## CdBeGeS2O2 (C2)
SCAN0 results
V/N: 15.7 Å3/atom

## AlB2N2P (I-4m2), at 5 GPa
vdW-DF3-opt1 results
V/N: 9.2 Å3/atom

## ordered InBr0.6I0.4 (C2/m)
DFT (LDA) results
V/N: 34.3 Å3/atom

## AgMgRbTe2 (I-4m2)
DFT-r2SCAN results
V/N: 32.3 Å3/atom

## CsVOBrCl3 (P1)
DFT-HSE06 results
V/N: 32.0 Å3/atom

## Ba2RuInO6 (Fm-3m), +0.5% biaxial strain in the (111) plane
DFT-PBEsol results
remark: not the ground state
V/N: 13.7 Å3/atom
lab value: unstrained Ba2RuInO6 (P-3m1): volume 14.34 Å³/atom (diffraction)

## LaAgHgGa2 (F222)
DFT-PBEsol results
V/N: 21.0 Å3/atom

## TiCu2 (P4/nmm)
vdW-DF-C09 results
V/N: 13.0 Å3/atom

## MgTe (F-43m), -2.4% uniaxial strain along [001]
DFT-PBEsol results
V/N: 33.2 Å3/atom
lab value: unstrained MgTe (P63mc): volume 32.42 Å³/atom (diffraction)

## TaWSe3Te (P3m1)
r2SCAN+rVV10 results
V/N: 22.7 Å3/atom

## AlPdO2 (R-3m)
DFT-HSE06 results
V/N: 10.3 Å3/atom

## cadmium monosulfide (R3m)
Stillinger-Weber (force field) results
V/N: 24.8 Å3/atom
lab value: CdS (F-43m): volume 24.81 Å³/atom (diffraction)